First-principles data

Ge<sub>2</sub>O<sub>6</sub>Sn (No. 15), under biaxial strain of +1% in the (001) plane | PBEsol | volume 13.6 Å³ per atom
high quartz (O<sub>2</sub>Si), under biaxial strain of +2% in the (11-20) plane | non-SCC DFTB (tight binding) | volume 13.3 Å³ per atom; vs experiment: unstrained O2Si (P6222): volume 13.23 Å³/atom (diffraction)
CoMo<sub>2</sub>S<sub>4</sub> (No. 12), under biaxial strain of -0.75% in the (010) plane | GFN1-xTB (tight binding) | volume 15.9 Å³ per atom; vs experiment: unstrained CoMo2S4 (C2/m): volume 15.82 Å³/atom (diffraction)
GeO<sub>6</sub>Si<sub>2</sub> (No. 21), under biaxial strain of +3.6% in the (100) plane | MACE-MPA-0 (machine-learned potential) | volume 15.4 Å³ per atom
BrIKRb (No. 123), under biaxial strain of +1.2% in the (001) plane | PBE | volume 46.2 Å³ per atom
Y6ScGaN8 (C2/m) | PBE | volume 13.8 Å³ per atom
AgCo<sub>3</sub>Nb<sub>2</sub> (No. 166), [1-100] axis strained uniaxially by -0.5% | MACE-MPA-0 (machine-learned potential) | volume 14.1 Å³ per atom
Bi<sub>2</sub>GaIn<sub>3</sub>Sb<sub>2</sub> (No. 8) | PET-OMat-S (machine-learned potential) | volume 36.7 Å³ per atom
hcp Pd (No. 194) | PBE | volume 15.4 Å³ per atom; vs experiment: Pd (Fm-3m): volume 14.75 Å³/atom (diffraction)
AgAs<sub>2</sub>CaCo (No. 119) | PBE | volume 19.1 Å³ per atom
Mo<sub>2</sub>RhRu<sub>3</sub>W<sub>2</sub> (No. 6), [100] axis strained uniaxially by -1.2% | PBEsol | volume 14.4 Å³ per atom
CoKO<sub>2</sub> (No. 67), under biaxial strain of -2% in the (110) plane | PET-OMat-S (machine-learned potential) | volume 14.4 Å³ per atom; vs experiment: unstrained CoKO2 (P4/nmm): volume 14.36 Å³/atom (diffraction)
Ag (No. 12), under biaxial strain of -2.4% in the (001) plane | CHGNet 0.3.0 (machine-learned potential) | volume 17.7 Å³ per atom; vs experiment: unstrained Ag (Fm-3m): volume 16.87 Å³/atom (diffraction)
Pt (No. 225) | r2SCAN | volume 15.3 Å³ per atom; vs experiment: volume 15.08 Å³/atom (diffraction)
Ge<sub>3</sub>Ni<sub>3</sub>RuSi (No. 6) | PBEsol | volume 13.2 Å³ per atom
Al<sub>3</sub>Mg (No. 65) | PBE+D4 | volume 17.3 Å³ per atom
Cd4S2SeTe (Cm), +1.5% uniaxial strain along [010] | SevenNet-0 (machine-learned potential) | volume 29.6 Å³ per atom
AgBr<sub>6</sub>Cs<sub>2</sub>Y (No. 123), 33% unlike-species pairs, P4/mmm ordering | r2SCAN | volume 37.0 Å³ per atom
MoN<sub>6</sub>Ti<sub>2</sub>V<sub>3</sub> (No. 156), under 10 GPa | PBE | volume 9.0 Å³ per atom
B1 PbS | MACE-MPA-0 (machine-learned potential) | volume 27.3 Å³ per atom; vs experiment: volume 26.06 Å³/atom (250 K, diffraction)
KO<sub>3</sub>Ta (No. 148) | MACE-MPA-0 (machine-learned potential) | volume 15.8 Å³ per atom; vs experiment: KO3Ta (Pm-3m): volume 12.69 Å³/atom (298 K, diffraction)
Al<sub>3</sub>GaN<sub>6</sub>Sc<sub>2</sub> (No. 12) | PET-OMat-S (machine-learned potential) | volume 9.8 Å³ per atom
Al<sub>4</sub>SSe<sub>3</sub> (No. 156) | PET-MAD-S 1.6+D3(BJ) (machine-learned potential) | volume 24.1 Å³ per atom
C<sub>2</sub>NbTa (No. 123), [110] axis strained uniaxially by -0.75% | PET-OMat-S (machine-learned potential) | volume 11.3 Å³ per atom